Simulation summary

[r²SCAN] La2O2Te [I4/mmm]: bulk modulus = 72 GPa
[HSE06+D3] ScGaS2 [R-3m]: energy of formation = -1.45 eV per atom
[r²SCAN] PbCu2SiS4 [P3_1]: volume = 20.0 Å³ per atom
[r²SCAN] Co2VGa [Fm-3m]: largest atomic moment = 1.12 μB, magnetisation = 0.50 T, size of the spin polarisation at Fermi level = 100 %, lead of parallel spins over the best other order = 102 meV per magnetic atom [experiment: saturation moment per atom = 0.4825 μB (L2_1 cubic full Heusler, 0 K, vibrating sample magnetometry)]
[HSE] zinc-blende BeTe: calculated band gap = 2.67 eV [experiment: band gap = 2.8 eV (zinc blende, 300 K, indirect, optical reflection)]
[r2SCAN] beryllium-doped AlSb with a dopant concentration of 10^18.35 cm⁻³, grown at 600 °C and anion share 0.55: log10 of the holes per cm³ = 18.33, acceptor level = 0.0293 eV, supersaturation = -0.359 eV
[r2SCAN+rVV10] GdSBr [R-3m]: volume = 28.5 Å³ per atom
[RPBE] CsCl-type MgPd, (110) surface: adsorption energy of C by RPBE = 3.58 eV, adsorption energy of O by RPBE = -0.03 eV, adsorption energy of C less that of O by RPBE = 3.61 eV